DFT results

[EAM (force field)] Co3 Pt2 (C2/m): Voigt–Reuss–Hill shear modulus = 58.07 GPa, Young's modulus (Voigt–Reuss–Hill average) = 160.1 GPa, Poisson's ratio ν_H in the Hill approximation = 0.379, longitudinal sound velocity v_l (polycrystalline) = 4.436 km/s, shear sound speed (polycrystalline) = 1.961 km/s, θ_D from elastic constants = 284.2 K
[PBE+D3(BJ)] NaCdP (P63mc): Voigt–Reuss–Hill shear modulus = 17.19 GPa, Young's modulus (Voigt–Reuss–Hill average) = 43.81 GPa, second-order elastic constant C11 = 98.00 GPa, second-order elastic constant C12 = 41.22 GPa, second-order elastic constant C13 = 6.55 GPa
[MACE-MPA-0 (machine-learned potential)] Be1 Hg2 Te3 (P3m1): Voigt–Reuss–Hill shear modulus = 15.18 GPa, Young's modulus (Voigt–Reuss–Hill average) = 40.46 GPa, second-order elastic constant C11 = 60.28 GPa, second-order elastic constant C12 = 30.76 GPa, second-order elastic constant C13 = 24.97 GPa, second-order elastic constant C33 = 83.19 GPa
[GGA-PBE] YAlO3 (R32): Voigt–Reuss–Hill shear modulus = 73.79 GPa, Young's modulus (Voigt–Reuss–Hill average) = 193.6 GPa, second-order elastic constant C11 = 303.5 GPa, second-order elastic constant C12 = 144.9 GPa, second-order elastic constant C13 = 111.9 GPa
[PET-OMat-S (machine-learned potential)] hcp zinc (remark: doubtful: it relaxed to a cell whose proportions differ from the given one's by over 8%): Voigt–Reuss–Hill shear modulus = 17.17 GPa, Young's modulus (Voigt–Reuss–Hill average) = 47.30 GPa, second-order elastic constant C11 = 105.6 GPa, second-order elastic constant C12 = 52.23 GPa, second-order elastic constant C13 = 61.92 GPa, second-order elastic constant C33 = 59.96 GPa [lab value: shear modulus = 37.3 GPa (hcp), Young's modulus = 108.4 GPa (polycrystal, 298 K, commercially pure, fine-grained), C11 = 161 GPa (hexagonal, single crystal, 298 K, adiabatic), C12 = 34.2 GPa (single crystal, 298 K, adiabatic), C13 = 50.1 GPa (hcp, single crystal, 298 K), C33 = 64 GPa (hexagonal, single crystal)]
[PET-OMAD-S+D3(BJ) (machine-learned potential)] Al1 As4 In5 P2 (Cm): Voigt–Reuss–Hill shear modulus = 27.46 GPa, Young's modulus (Voigt–Reuss–Hill average) = 72.09 GPa, Poisson's ratio ν_H in the Hill approximation = 0.313, Vickers hardness H_V from an empirical formula = 4.146 GPa, longitudinal sound velocity v_l (polycrystalline) = 4.393 km/s, shear sound speed (polycrystalline) = 2.293 km/s
[PET-OMat-S (machine-learned potential)] C2 Ga1 Ta1 (P63mc): Voigt–Reuss–Hill shear modulus = 59.39 GPa, Young's modulus (Voigt–Reuss–Hill average) = 157.6 GPa, second-order elastic constant C11 = 285.9 GPa, second-order elastic constant C12 = 139.8 GPa, second-order elastic constant C13 = 112.8 GPa, second-order elastic constant C33 = 154.2 GPa
[PBE+D3(BJ)] Y2Se3 (yttrium(III) selenide) (R-3m), using the La2Se3 cell parameters: Voigt–Reuss–Hill shear modulus = 9.74 GPa, Young's modulus (Voigt–Reuss–Hill average) = 21.88 GPa, second-order elastic constant C11 = 49.80 GPa, second-order elastic constant C12 = 9.17 GPa, second-order elastic constant C13 = -0.56 GPa
[GFN1-xTB (tight binding)] GeC (P3m1): Voigt–Reuss–Hill shear modulus = 108.7 GPa, Young's modulus (Voigt–Reuss–Hill average) = 265.9 GPa, second-order elastic constant C11 = 317.6 GPa, second-order elastic constant C12 = 92.07 GPa, second-order elastic constant C13 = 67.66 GPa
[PET-OMat-S (machine-learned potential)] Co5 Ni4 Pt1 (P3m1): Voigt–Reuss–Hill shear modulus = 90.88 GPa, Young's modulus (Voigt–Reuss–Hill average) = 235.9 GPa, second-order elastic constant C11 = 343.6 GPa, second-order elastic constant C12 = 144.3 GPa, second-order elastic constant C13 = 107.4 GPa, second-order elastic constant C33 = 345.2 GPa
[DFT-LDA] Ni3 Zr1 (Pm-3m): Voigt–Reuss–Hill shear modulus = 77.54 GPa, Young's modulus (Voigt–Reuss–Hill average) = 207.7 GPa, second-order elastic constant C11 = 304.8 GPa, second-order elastic constant C12 = 170.5 GPa, second-order elastic constant C44 = 85.39 GPa, Poisson's ratio ν_H in the Hill approximation = 0.339
[MACE-MPA-0 (machine-learned potential)] Pb6C5Ge (P31m): Voigt–Reuss–Hill shear modulus = 33.09 GPa, Young's modulus (Voigt–Reuss–Hill average) = 85.63 GPa, second-order elastic constant C11 = 111.1 GPa, second-order elastic constant C12 = 50.89 GPa, second-order elastic constant C13 = 39.24 GPa, second-order elastic constant C33 = 143.5 GPa
[PET-OMat-S (machine-learned potential)] wurtzite InSb (P63mc): Voigt–Reuss–Hill shear modulus = 19.16 GPa, Young's modulus (Voigt–Reuss–Hill average) = 49.56 GPa, second-order elastic constant C11 = 66.75 GPa, second-order elastic constant C12 = 30.22 GPa, second-order elastic constant C13 = 21.15 GPa, second-order elastic constant C33 = 80.88 GPa [lab value: InSb (F-43m): shear modulus = 22.1 GPa (isotropic average of measured elastic constants); InSb (zincblende, F-43m): Young's modulus = 61.9 GPa (isotropic polycrystal average)]
[PET-OMat-S (machine-learned potential)] OsTcO6 (P4/mmm): Voigt–Reuss–Hill shear modulus = 119.1 GPa, Young's modulus (Voigt–Reuss–Hill average) = 302.0 GPa, second-order elastic constant C11 = 369.6 GPa, second-order elastic constant C12 = 227.2 GPa, second-order elastic constant C13 = 52.15 GPa, second-order elastic constant C33 = 548.7 GPa
[PET-OMAD-S (machine-learned potential)] tetragonal lead titanate (P4mm): Voigt–Reuss–Hill shear modulus = 42.77 GPa, Young's modulus (Voigt–Reuss–Hill average) = 107.9 GPa, relative energy E_rel (reference: R3m structure) = -4.31 meV per atom, Poisson's ratio ν_H in the Hill approximation = 0.262, longitudinal sound velocity v_l (polycrystalline) = 4.080 km/s, shear sound speed (polycrystalline) = 2.318 km/s [lab value: Young's modulus = 81 GPa (298 K), Poisson's ratio = 0.2 (tetragonal perovskite)]
[PET-OMAD-S (machine-learned potential)] Mo1 O4 Zr1 (P21): Voigt–Reuss–Hill shear modulus = 81.63 GPa, Young's modulus (Voigt–Reuss–Hill average) = 215.0 GPa
[rigid-ion Morse (force field)] ordered Sn0.5Ge0.5O2 (Cmmm): Voigt–Reuss–Hill shear modulus = 136.7 GPa, Young's modulus (Voigt–Reuss–Hill average) = 346.2 GPa, Poisson's ratio ν_H in the Hill approximation = 0.267, longitudinal sound velocity v_l (polycrystalline) = 8.040 km/s, shear sound speed (polycrystalline) = 4.535 km/s, θ_D from elastic constants = 683.0 K
[CHGNet 0.3.0 (machine-learned potential)] fcc aluminum: Voigt–Reuss–Hill shear modulus = 9.39 GPa, Young's modulus (Voigt–Reuss–Hill average) = 26.55 GPa, second-order elastic constant C11 = 60.55 GPa, second-order elastic constant C12 = 46.57 GPa, second-order elastic constant C44 = 11.44 GPa, Poisson's ratio ν_H in the Hill approximation = 0.414 [lab value: shear modulus = 25 GPa (fcc, 298 K), Young's modulus = 70 GPa (bulk), C11 = 108.2 GPa (fcc, single crystal, 298 K), C12 = 62.2 GPa (fcc, single crystal, 298 K), C44 = 28 GPa (fcc), Poisson's ratio = 0.34 (bulk)]
[PET-OMat-S (machine-learned potential)] HgMg2S2Se (P3m1): Voigt–Reuss–Hill shear modulus = 16.73 GPa, Young's modulus (Voigt–Reuss–Hill average) = 45.14 GPa, second-order elastic constant C11 = 77.84 GPa, second-order elastic constant C12 = 38.93 GPa, second-order elastic constant C13 = 33.30 GPa, second-order elastic constant C33 = 81.17 GPa
[rigid-ion Morse (force field)] Ba2 O9 Sn3 Sr1 (P-3m1): Voigt–Reuss–Hill shear modulus = 91.87 GPa, Young's modulus (Voigt–Reuss–Hill average) = 229.9 GPa, second-order elastic constant C11 = 278.8 GPa, second-order elastic constant C12 = 93.20 GPa, second-order elastic constant C13 = 91.13 GPa, second-order elastic constant C33 = 279.2 GPa
[PET-OMat-S (machine-learned potential)] ordered AlSb0.75As0.25 (P-43m): Voigt–Reuss–Hill shear modulus = 30.12 GPa, Young's modulus (Voigt–Reuss–Hill average) = 75.65 GPa, second-order elastic constant C11 = 79.36 GPa, second-order elastic constant C12 = 37.83 GPa, second-order elastic constant C44 = 38.64 GPa
[PET-OMat-S (machine-learned potential)] B2 TiRu: Voigt–Reuss–Hill shear modulus = 108.4 GPa, Young's modulus (Voigt–Reuss–Hill average) = 276.7 GPa, second-order elastic constant C11 = 400.5 GPa, second-order elastic constant C12 = 109.1 GPa, second-order elastic constant C44 = 88.79 GPa, Poisson's ratio ν_H in the Hill approximation = 0.276
[SevenNet-l3i5 (machine-learned potential)] Bi1 Cs1 F4 (R-3m): Voigt–Reuss–Hill shear modulus = 15.67 GPa, Young's modulus (Voigt–Reuss–Hill average) = 42.00 GPa, second-order elastic constant C11 = 66.34 GPa, second-order elastic constant C12 = 45.01 GPa, second-order elastic constant C13 = 25.38 GPa, second-order elastic constant C33 = 70.93 GPa
[PET-OMat-S (machine-learned potential)] Mo2 Nb1 W1 (Fm-3m): Voigt–Reuss–Hill shear modulus = 102.5 GPa, Young's modulus (Voigt–Reuss–Hill average) = 269.9 GPa, second-order elastic constant C11 = 419.5 GPa, second-order elastic constant C12 = 157.4 GPa, second-order elastic constant C44 = 86.95 GPa, Poisson's ratio ν_H in the Hill approximation = 0.316